Simulation summary

crystal	symmetry	system	expt.	method	remark	result
ZnCdGa4O8	F-43m	-	-	TPSS	doubtful: it includes the strain energy of another functional's geometry	ZnGa2O4–CdGa2O4 mixing energy (Fd-3m endmembers as reference) 14.13 meV atom⁻¹
Ti2Ta2Mo	P-1	-	-	DFT-HSE06	-	N(E) within ~0.4 eV of EF 0.883 states/eV per atom
tetragonal N2 Y1 Zr1	#123	-	-	DFT-r2SCAN	-	(ρλ)_ab 12.16 10⁻¹⁶ Ω m²; ρ0 × λ (∥ c) 12.61 10⁻¹⁶ Ω m²
rock-salt niobium(IV) carbide	#225	+2% biaxial strain parallel to (110), zero out-of-plane strain	unstrained NbC (rocksalt, Fm-3m): electron–phonon coupling constant = 0.848 (single crystal, by McMillan's formula, resistivity and susceptibility with McMillan equation)	DFT-r2SCAN	doubtful	λep 1.363; mean free path of electrons at 300 K 2.167 nm
monoclinic ordered AuGaSe0.5S1.5	#8	-	-	TASK	-	electron effective mass 0.76 m_e
tetragonal Cr1 Cs2 F5	#123	-	-	DFT-HSE06	-	maximum zone-centre vibrational frequency of the computational cell 562.0 cm^-1; maximum spin magnetic moment on a single atom 2.566 μ_B
tetragonal Nb1 Te2 Ti2	#139	using the Hf2NbTe2 cell parameters	-	r2SCAN+D3(BJ)	-	N(E) within ~0.2 eV of EF 0.649 states/eV per atom
hexagonal Ni6 Sb1 Sn1	#187	-	-	HSE12	-	calculated electronic band gap 0.00 eV
LaZrZn2Sb2	P-3m1	-	-	DFT-PBEsol	-	bulk elastic modulus 74 GPa
tetragonal calcium sulphate (CaSO4)	#141	-	CaSO4 (Cmcm): volume = 12.72 Å³/atom (diffraction)	DFT (LDA)	-	average volume per atom 11.8 Å³ per atom
monoclinic Ag1 Cs1 O2	#15	-	-	HISS+SOC	-	average volume per atom 24.4 Å³ per atom
triclinic Ge2 H3 K1 O5	#1	-	-	DFT-PBEsol	doubtful	mh* (harmonic average over directions) 2.738 m_e
chalcopyrite zinc germanium arsenide	-	+1.2% (001) biaxial strain	unstrained ZnGeAs2 (I-42d): volume = 22.40 Å³/atom (diffraction)	DFT-PBEsol	-	average volume per atom 22.6 Å³ per atom
rhombohedral In4 Ni1 Pd2	#166	-	-	MACE-MPA-0 (machine-learned potential)	-	modulus of rigidity (Hill average) 15.79 GPa; VRH Young's modulus 44.06 GPa; second-order elastic constant C11 80.83 GPa; second-order elastic constant C12 64.30 GPa; second-order elastic constant C13 61.23 GPa; second-order elastic constant C33 94.51 GPa
monoclinic Au2 Hg1 S3 Se1 Si1	#8	-	-	B1WC	-	calculated electronic band gap 1.44 eV
rhombohedral Ba1 Ir1	#166	at 4 GPa	-	DFT-HSE06	-	average volume per atom 27.6 Å³ per atom